Within r²SCAN+U+rVV10, MnOCl2 (Immm) is found to have a computed min. direct gap of 0.21 eV.
In experiments on CuBS2 (I-42d), the band gap is 3.61 eV (powder, UV-Vis diffuse reflectance). Within PBE, CuBS2 (P-4m2) is found to have a computed min. direct gap of 0.91 eV.
Within HSE06, BiZnO2Cl (P4mm) is found to have a computed energy band gap of 3.28 eV.
Experimentally, BaSi2 (P-3m1) has a volume of 25.20 Å³/atom (diffraction). BaSi2 (Pnma) was studied in LAK, where its cell volume per atom equals 29.2 Å^3/atom.